ZrCo₂Zn (space group Fm3̄m, #225) was studied in RPA@PBEsol (remark: doubtful: it includes the strain energy of another functional's geometry), where its formation energy from the elements equals -0.23 eV atom⁻¹.
Within r2SCAN, Bi₆TeO₁₂ (space group R3̄, #148) is found to have an electron band mass of 0.97 mₑ.
Measurements on BaSnO3 (cubic perovskite, Pm-3m) at ambient pressure find a smallest direct gap of 3.1 eV (single crystal, optical transmission). cubic BaSnO₃ (at 2 GPa) was studied in HSE06, where its calculated minimum direct band gap equals 3.206 eV.
TaMoW2Co8 (space group P3m1) was studied in HSE06 (remark: doubtful: the average over energy may be far from the value at the Fermi level itself, and can even change the other way), where its electronic density of states near the Fermi level (within about 0.4 eV) equals 0.686 states/eV per atom.
Within LDA, Ag₂BiSbO₄ (space group C2, #5) (lattice fixed to that of K₂BiSbO₄) is found to have a harmonic average of the effective mass of holes over crystal directions of 1.141 mₑ.
Within PBE0-1/3, Mg₂AgF₅ (space group Cmcm, #63) is found to have a bulk modulus B0 of 74 GPa.
Co₄Ni (space group Immm, #71) (ε_biax = +1.6% in the (100) plane, all other strains zero) was studied in BEEF-vdW, where its magnetic moment per atom equals 1.48 μ_B/atom.
AlSbSe (space group P2₁/m, #11) was studied in HSE06+D3, where its bulk modulus B0 equals 15 GPa.
Within PBEsol+D3, ordered In₀.₂₅Al₀.₇₅Te (space group P6₃mc, #186) (remark: doubtful: it includes the strain energy of another functional's geometry) is found to have a formation energy from the elements of -0.30 eV atom⁻¹.
WMo₃VC₅ (space group Amm2, #38) (uniaxial [001] strain of -2%) was studied in r2SCAN, where its average volume per atom equals 10.1 Å³/atom.
TiSn₂O₆ (space group P3̄1m, #162) was studied in HSE06, where its calculated minimum direct band gap equals 4.179 eV.
Within PBEsol, Nb₂TaSiGe₅ (space group C2, #5) is found to have an average volume per atom of 15.6 Å³/atom.
CeLi2In (space group P4/mmm) (+4.5% shear strain between [001] and [100]) was studied in r2SCAN, where its Fermi velocity averaged over the Fermi surface equals 2.457 10⁵ m/s, its E_strained − E_unstrained equals 4.558 meV/atom and its τ_shear equals 1.494 GPa.
Within GW (G0W0@HSE06), Sc₂Y₂GaN₅ (space group R3̄m, #166) (lattice fixed to that of Sc₂In₂GaN₅) is found to have a calculated band gap Eg of 0.99 eV.
When unstrained AlN (P63mc) is measured, the volume is 10.43 Å³/atom (diffraction). Within HSE06, rock salt AlN (uniaxial [001] strain of -1.5%) is found to have an average volume per atom of 8.1 Å³/atom.
Ca₂Ir₂Al (space group Immm, #71) was studied in r2SCAN, where its a-axis length equals 3.962 Å, its cell length b equals 5.702 Å, its lattice parameter c equals 9.072 Å, its density ρ equals 7.966 g cm⁻³, its mean nearest-neighbour (NN) spacing equals 2.712 Å and its shortest Ir–neighbor distance in the first coordination shell equals 2.514 Å.